DFT results

| Crystal | Symmetry | Functional | Voigt–Reuss–Hill shear modulus [GPa] | Young's modulus E in the Hill approximation [GPa] | Elastic stiffness coefficient c11 [GPa] | Elastic stiffness coefficient c12 [GPa] | Elastic stiffness coefficient c13 [GPa] | Elastic stiffness coefficient c33 [GPa] | lab value |
|---|---|---|---|---|---|---|---|---|---|
| NbN (niobium nitride) | I41md, #109 | PET-MAD-S 1.6 (machine-learned potential) | 213.3 | 516.7 | 643.9 | 145.4 | 142.0 | 542.3 | NbN (hexagonal epsilon, P63/mmc): shear modulus 201 GPa (ceramic, 300 K, ultrasonic measurements); NbN (ε, hexagonal, P63/mmc): Young's modulus 480 GPa |